DFT results

Crystal & Symmetry & Method & Calculated least direct gap [eV] & Calculated band gap with spin-orbit coupling [eV] & measured \\
\hline
Ti$_2$Ca$_3$O$_7$ & #60 & HSE06 & 4.22 & 4.14 & Ti2Ca3O7 (Cmc21): band gap = 3.94 eV (single crystal, 300 K, optical absorption) \\